First-principles data

Ca2Li2SeTeF2 in P4mm by HISS → calculated smallest direct gap 3.490 eV, hole mass (harmonic mean over directions) 0.568 m_e, shear modulus (Hill average) 28.72 GPa, Young's modulus (Hill average) 72.41 GPa, elastic constant C11 107.7 GPa, elastic constant C12 17.72 GPa
BaYCuS3 in Cmcm, +1.12% shear strain between [001] and [010] by HISS → calculated smallest direct gap 2.817 eV, energy relative to the unstrained cell 0.098 meV/atom, shear stress 0.124 GPa
Pb3Sn2SeTe4 in R-3m, +0.8% biaxial strain in the (11-20) plane by HSE06 → calculated smallest direct gap 0.698 eV, energy relative to the unstrained cell 1.142 meV/atom, mean in-plane stress, positive in tension 0.693 GPa
CuMn2InS4 in I-42m, on the lattice of CuMn2InSe4 by B3LYP → calculated smallest direct gap 2.221 eV, largest spin moment on one atom 4.544 μB
ordered In0.4Al0.6As0.6P0.4 in Imm2, at 2 GPa by HSE06 → calculated smallest direct gap 1.937 eV
BeAg2Br4 in I-42m by PBEsol → calculated smallest direct gap 2.308 eV
Sr2CuInO3S in P4/nmm, +1.6% biaxial strain in the (001) plane, other dimensions held by HSE06 → calculated smallest direct gap 1.773 eV, energy relative to the unstrained cell 6.081 meV/atom, mean in-plane stress, positive in tension 3.591 GPa; vs experiment: unstrained Sr2CuInO3S (P4/nmm): band gap 2.29 eV (powder, diffuse reflectance)
ordered PbHg0.5Zn0.5S2 in P3m1 by PBEsol → calculated smallest direct gap 0.894 eV
LaHS2 in P21/m, -3% uniaxial strain along [100] by LMBJ → calculated smallest direct gap 3.110 eV
ordered ZnAl0.5Ga1.5O4 in R-3m by M06-SX → calculated smallest direct gap 5.299 eV
ilmenite-type magnesium titanate, -4.5% uniaxial strain along [0001], other dimensions held by GLLB-SC → calculated smallest direct gap 5.982 eV; vs experiment: unstrained MgTiO3 (geikielite, R-3): band gap 3.7 eV
ordered Mg0.5Hg0.5S in C2/m, on the lattice of MgHgSe2 by HSE06 → calculated smallest direct gap 2.763 eV
Ag2CdSiSe3Te in Cm, +1.5% biaxial strain in the (100) plane by HSE06 → calculated smallest direct gap 1.247 eV, energy relative to the unstrained cell 2.862 meV/atom, mean in-plane stress, positive in tension 1.118 GPa
AsNO in I212121 by HSE06 → calculated smallest direct gap 4.636 eV
Li2ScTlS2Se2 in P1, -2.25% uniaxial strain along [010] by vdW-DF-cx → calculated smallest direct gap 1.857 eV
magnesium selenide in P42/mnm, +1.6% biaxial strain in the (100) plane by r²SCAN → calculated smallest direct gap 3.209 eV; vs experiment: unstrained MgSe (zinc blende, F-43m): band gap 4.05 eV (300 K)
Ag4OSe in P4mm by PBEsol → calculated smallest direct gap 0.638 eV
SrZnAsF in P4/nmm by DD-RSH-CAM → calculated smallest direct gap 1.989 eV
MgCd2O3 in P3m1 by LDA → calculated smallest direct gap 0.207 eV
perovskite potassium magnesium fluoride in Pm-3m, +2.25% shear strain between [001] and [110] by HSE06 → calculated smallest direct gap 9.719 eV, energy relative to the unstrained cell 0.991 meV/atom, shear stress 1.105 GPa
Ca3SeC3 in P-6m2, -1% biaxial strain in the (0001) plane by r²SCAN → calculated smallest direct gap 2.233 eV
MgInAlTe4 in I-4 by LDA → calculated smallest direct gap 1.437 eV
lithium niobite in P63/mmc, +3% uniaxial strain along [11-20], other dimensions held by HSE06 → calculated smallest direct gap 2.100 eV
Pb3ZnSnTe5 in R3m by HSE06 (remark: doubtful: the gap is so narrow that the bands may be crossed or inverted) → calculated smallest direct gap 0.688 eV